Computed values

[PBE] CdCu2O3 (No. 8): density of states within about 0.4 eV of the Fermi level = 0.806 states/eV per atom
[PET-OMat-S (machine-learned potential)] RuNiSi2 (No. 4), under biaxial strain of +0.8% in the (100) plane: energy relative to the unstrained cell = 1.722 meV/atom, mean in-plane stress, positive in tension = 2.666 GPa
[HSE06@PBE] phenacite-type Ge3N4, uniaxial ε_[1-100] = +3.6%, ε_⊥ = 0: calculated band gap = 3.10 eV
[PBEsol] ordered Ge0.5Si0.5O2 (No. 113), under biaxial strain of -2.4% in the (100) plane: lattice constant c = 5.462 Å, density = 5.362 g/cm³, mean distance to the nearest neighbour = 1.779 Å, shortest distance from Si to its first shell of neighbours = 1.762 Å, longest distance from Si to its first shell of neighbours = 1.848 Å, strain normal to the (100) plane = 2.596 %
[PBE+D3(BJ)] PtSSe (No. 12), under biaxial strain of -0.8% in the (001) plane: longest distance from Se to its first shell of neighbours = 2.516 Å, strain normal to the (001) plane = 0.060 %
[PBE] BiAlO3 (No. 167): volume = 11.2 Å³/atom
[LDA] ordered Si0.5Ge0.5 (No. 166) (remark: doubtful: it includes the strain energy of another functional's geometry): formation energy = 0.39 eV/atom
[PBE] ordered Mg0.5Zn0.5Se (No. 166), uniaxial ε_[0001] = +2%, ε_⊥ = 0 (remark: without LO-TO splitting): highest zone-center phonon = 252 cm-1
[PBE] PtNiAl2 (Pmn21), +1.5% biaxial strain in the (100) plane, other dimensions held: mean distance to the nearest neighbour = 2.527 Å, shortest distance from Pt to its first shell of neighbours = 2.555 Å, longest distance from Pt to its first shell of neighbours = 2.839 Å
[HSE06@PBE] Al6P5As (P3m1), at 1 GPa: calculated smallest direct gap = 3.014 eV
[PBE] Co3PtSi4 (No. 146), -1% strain applied along the [0001] axis: volume = 11.8 Å³/atom
[PBEsol] ThGeO4 (I41/amd), -1% uniaxial strain along [100]: lowest optical phonon at the zone centre (negative if imaginary) = 94.04 cm⁻¹, mean electronic relative permittivity = 4.046, long-wavelength refractive index (mean over directions) = 2.012 [measured: unstrained ThGeO4 (I41/amd): refractive index = 1.954 (at 589 nm, along c, polarizing microscope)]